Calculated properties

1. C7 Cr4 Ti3 (R-3m, #166): DFT-PBEsol volume 9 Å³/atom
2. ordered Hg0.4Zn0.6Se (C2, #5): r2SCAN+rVV10 density 6.65 g/cm³, energy above competing phases 16 meV/atom, cohesive energy 2.59 eV/atom
3. ZrBr2 (P63/mmc), temperature: 600, bands: hse06, carriers: electrons, doping: 19: r2SCAN's bands fitted to HSE06's (with spin-orbit coupling) band gap of the bands used, in HSE06 with spin-orbit coupling 1.06 eV
4. GdScWO6 (Pna21): DFT-r2SCAN bulk modulus 164 GPa
5. NH4Na2Tl3Be2InAlF14 (P1): G₀W₀@r2SCAN calculated least direct gap by G0W0, before the exciton 6.67 eV
6. I2 Y1(105) surface (I4/mmm, #139): r2SCAN+rVV10 surface energy 0.2 J/m2
7. Sr4V3C3Cl4F4 (Cmcm): DFT-r2SCAN density 4.22 g/cm³, energy above competing phases 65 meV/atom, cohesive energy 5.47 eV/atom, states at Fermi level 0.17 per eV per atom
8. Ca3N (R-3c): DFT-r2SCAN bulk modulus 35 GPa
9. Ca1 Pb1 Se2 (I4_1/amd, #141): r2SCAN+rVV10 shear modulus 31 GPa, Young's modulus 78 GPa
10. LaTeCl (P4/nmm): DFT-HSE06 magnetic moment 0.0 μB/atom
11. Ag2 Ga1 Rb3 S3 Se1 (P2_1/c, #14): r2SCAN+rVV10 volume 30 Å³/atom
12. Ba1 Bi2 K2 (R-3m, #166): HSE06 with spin-orbit coupling band gap by HSE06 with spin-orbit coupling 0.00 eV, inversion energy by HSE06 (negative if inverted) -0.71 eV
13. ordered In0.5Ga0.5N (Pmc2_1, #26): DFT-HSE06 calculated band gap 1.6 eV [measured: In0.5Ga0.5N (alloy, wurtzite, P63mc): band gap 1.75 eV (film, 295 K, optical absorption)]
14. Al2 Lu3 O9 Sm1 (P2_1/c, #14): DFT-r2SCAN volume 13 Å³/atom
15. Mo1 O3 Pr1 (Pnma, #62): r2SCAN+U density 7.11 g/cm³, energy above competing phases -64 meV/atom
16. As2 Ge2 Tc5 (C2/m, #12): DFT-PBEsol shear modulus 78 GPa, Young's modulus 204 GPa
17. N7 Ti8 (Fm-3m, #225): isotropic Eliashberg theory in r2SCAN superconducting temperature by isotropic Eliashberg theory 18.3 K
18. Cu2 Si2 Y1(112) surface (I4/mmm, #139): DFT-PBEsol work function 4.4 eV
19. CaMgCd2O4 (Pmn21): r2SCAN, of the electrons alone, at long wavelengths birefringence 0.032, refractive index 1.944
20. Cl2 Li1 N1 Y2 (P-3m1, #164): r2SCAN+D4 magnetic moment 0.0 μB/atom
21. B1 In3 O3 (P6_3/m, #176): r2SCAN+rVV10 magnetic moment 0.0 μB/atom
22. Nd3 O14 Pb1 Sn3 Ta1 (P2_1, #4): DFT-r2SCAN formation energy -2.6 eV/atom
23. Ga2 Hf1 Mo1 Ta8(111) surface (Cccm, #66): DFT-r2SCAN work function 3.8 eV
24. Ba4 Mg1 O12 Sb3(100) surface (Im-3m, #229): DFT-r2SCAN surface energy 0.9 J/m2